At the GGA-PBEsol level, ZnCdSeTe [R3m] shows a formation energy of -0.37 eV per atom.
At the revPBE level, TiMg4SiO8 [P3m1] shows a formation energy of -2.76 eV per atom.
According to PET-OMAD-S (machine-learned potential), PbRe2 [I4/mmm] has a formation energy of 0.60 eV per atom.
According to PBE+U, Fe3MgSi2O8 [C2/m] has a formation energy of -2.47 eV per atom.
According to LDA, ordered Sn0.5Si0.5C [P-4m2] has a formation energy of 0.34 eV per atom.
At the SevenNet-0 (machine-learned potential) level, ordered Mg0.4Cd0.6O [Imm2] shows a formation energy of -1.67 eV per atom.
At the r²SCAN level, NbTaO5 [Pm] (remark: doubtful: it includes the strain energy of another functional's geometry) shows a formation energy of -3.01 eV per atom.
At the MACE-MPA-0 (machine-learned potential) level, Na5In3O4 [Cmmm] shows a formation energy of -1.02 eV per atom.
According to PET-OMAD-S (machine-learned potential), Al4N3As [Pmm2] has a formation energy of -0.99 eV per atom.
At the GGA-PBE level, Mg2HgS3 [P3m1] (remark: doubtful: it includes the strain energy of another functional's geometry) shows a formation energy of -0.97 eV per atom.
According to MACE-MPA-0+D3(BJ) (machine-learned potential), Mo2SSe2Te [P3m1] (P3m1 ordered phase, 4% dissimilar pairs) has a formation energy of -0.63 eV per atom.
At the GGA-PBEsol level, Cd4S2SeTe [Cm] shows a formation energy of -0.52 eV per atom.
At the SCAN level, W2Hf2N5 [C2/m] (remark: doubtful: it includes the strain energy of another functional's geometry) shows a formation energy of -1.09 eV per atom.
According to GGA-PBEsol, NiVLi2S4 [C2/m] has a formation energy of -0.92 eV per atom.
At the r²SCAN level, β-Pd3Mg [Pm-3m] shows a formation energy of -0.47 eV per atom.
At the PBE+D3(BJ) level, Ge3PbC4 [P3m1] shows a formation energy of 1.15 eV per atom.
According to GGA-PBE, TiSnSr2O6 [P4/mmm] has a formation energy of -2.66 eV per atom.
According to GGA-PBEsol, HfSnSO [P3m1] has a formation energy of -1.53 eV per atom.
According to r²SCAN, ordered MnSe0.5Te0.5 [C222] (remark: doubtful: it includes the strain energy of another functional's geometry) has a formation energy of -0.74 eV per atom.
At the GGA-PBE level, GaIn2P3 [Imm2] (remark: doubtful: it includes the strain energy of another functional's geometry) shows a formation energy of -0.28 eV per atom.
According to MACE-MPA-0+D3(BJ) (machine-learned potential), LiNbO3-type TaLiO3 has a formation energy of -2.93 eV per atom. As measured, it has a formation enthalpy of -1416 kJ/mol (rhombohedral, powder, 298 K, oxide melt solution calorimetry with thermochemical cycle).
At the LAK level, NiCoIn [P3m1] (remark: doubtful: it includes the strain energy of another functional's geometry) shows a formation energy of 0.14 eV per atom.
According to GGA-PBE, VHfCr4C4 [C2/m] has a formation energy of -0.23 eV per atom.
At the LDA level, NbVO4 [Cmmm] (remark: doubtful: it includes the strain energy of another functional's geometry) shows a formation energy of -2.90 eV per atom.